We ran r2SCAN+rVV10 on RbNbS3 (P63mc) and found that its density is 3.52 g cm⁻³, its formation energy ΔE$_{cp}$ relative to the most competing phases is 29 meV/atom and its atomization energy per atom is 4.63 eV per atom.
When Li1 Rh1 S1 Se1 (P-3m1) is calculated with r2SCANh, the magnetic moment per atom is 0.00 μB/atom.
When P2 S3 Zn1 (P3) is calculated with HSE06, the calculated band-gap energy is 3.29 eV.
We ran r2SCAN on B3 Dy3 Li2 O10 (P1) and found that its cell volume per atom is 11.5 Å^3/atom.
When CsAu (caesium auride) (P6$_3$/mmc) is calculated with r2SCAN+rVV10, the magnetic moment per atom is 0.00 μB/atom.
When Ba2 O6 Sn1 Zr1 (Fm-3m) is calculated with r2SCAN, the ΔE$_f$ is -3.06 eV per atom.
We ran r2SCAN, at 300 K with vibrations on rock salt zinc monoxide (Fm-3m) and found that its V(300 K) from r2SCAN with phonon contributions is 9.87 Å^3/atom. Experimentally, ZnO (P63mc) has a volume of 11.80 Å³/atom (diffraction).
We ran r2SCAN on Cu1 K1 P3 (Cmmm) and found that its magnetic moment per atom is 0.00 μB/atom.
We ran HSE06 on ordered ZnSe$_{0.5}$S$_{0.5}$ (P-4m2) and found that its calculated minimum direct band gap is 2.68 eV, its density is 4.67 g cm⁻³ and its formation energy ΔE$_{cp}$ relative to the most competing phases is 11 meV/atom.
When InS (Pnnm) is calculated with r2SCAN, the largest principal effective mass of holes is 1.21 m0, the splitting between the top two valence bands at the VBM is 0.85 eV, the smallest splitting between the lowest and next conduction bands near the conduction band minimum is 0.48 eV, the smallest energy separation to the next band among states near the valence band maximum is 0.51 eV, the splitting between the spin-up and spin-down conduction band minima is 0.00 eV and the splitting between the spin-up and spin-down valence band maxima is 0.00 eV.
When Ba2 F1 O3 Sc1 (I4mm) is calculated with r2SCAN, for one domain at 0 K, the abs(d$_{33}$) is 11.2 pC/N.
We ran r2SCAN on alpha-quartz SiO2 (P3221) (remark: without LO-TO splitting) and found that its highest phonon wavenumber at q = 0 (without LO–TO splitting) is 1164 1/cm. In experiments on it, the highest zone-centre phonon is 1157 cm⁻¹ (1.5 K, infrared reflectivity fit).